Lattice constant c: calculated and measured

InF3 (R-3c): calculated: r²SCAN 14.7 Å; GGA-PBE 14.57 Å; HSE06 14.38 Å | expt.: 14.43 Å (VF3 type); 14.377 Å (diffraction)
Be17Zr2 (R-3m): calculated: r²SCAN 10.97 Å | expt.: 11.015 Å (Nb2Be17 type)
NdSbTe (P4/nmm): calculated: GGA-PBEsol 9.163 Å | expt.: 9.371 Å
Mo6SnS8 Chevrel phase: calculated: GGA-PBE 11.45 Å; GGA-PBEsol 11.33 Å | expt.: 11.367 Å (powder, diffraction)
chalcopyrite ZnSnP2: calculated: r²SCAN 11.32 Å; HSE06 11.34 Å; GGA-PBE 11.43 Å | expt.: 11.305 Å (chalcopyrite, 298 K)
PbFCl-type GdOCl: calculated: GGA-PBEsol 6.642 Å | expt.: 6.649 Å (powder X-ray diffraction); 6.672 Å (PbFCl type)
Zn3P2S8 (P-4n2): calculated: PBE0 9.117 Å; GGA-PBE 9.192 Å; HSE06 9.109 Å | expt.: 9.053 Å (diffraction)
stannite Cu2MnSnSe4 (I-42m): calculated: GGA-PBE 11.51 Å; r²SCAN 11.4 Å; GGA-PBEsol 11.29 Å | expt.: 11.371 Å (tetragonal); 11.423 Å (stannite, 300 K); 11.365 Å (tetragonal); 11.368 Å
α-quartz SiO2 (P3221): calculated: HSE06 5.466 Å; GGA-PBEsol 5.452 Å; GGA-PBE 5.518 Å | expt.: 5.39 Å (quartz); 5.41 Å (α-quartz)
TmAgGe (P-62m): calculated: LDA 4.184 Å | expt.: 4.14 Å (hexagonal AlNiZr-type (ordered Fe2P), 300 K, powder X-ray diffraction)
CoMnO3 (R-3): calculated: GGA-PBE 13.85 Å; r²SCAN 13.64 Å; GGA-PBEsol 13.65 Å | expt.: 13.71 Å (ilmenite, 298 K)
Co5B2P (I4/mcm): calculated: GGA-PBE 10.5 Å | expt.: 10.2 Å (powder)